First-principles data

BaGe (space group Cmcm) by DFT-PBEsol -> volumetric mass density 5.457 g/cm^3, average nearest-neighbour interatomic distance 3.012 angstrom, length of lattice vector a 4.998 angstrom, b-axis lattice constant 12.04 angstrom, lattice constant c 4.247 angstrom, mean distance between the germanium site and the 2 closest atoms 2.621 angstrom; vs lab value: a = 5.062, b = 11.954, c = 4.301 Å (X-ray diffraction, on the paper's own axes)
rhombohedral Al3GaO6 (space group R32, #155) by DFT-PBE -> volumetric mass density 4.504 g/cm^3, average nearest-neighbour interatomic distance 1.894 angstrom, length of lattice vector a 4.875 angstrom, lattice constant c 26.51 angstrom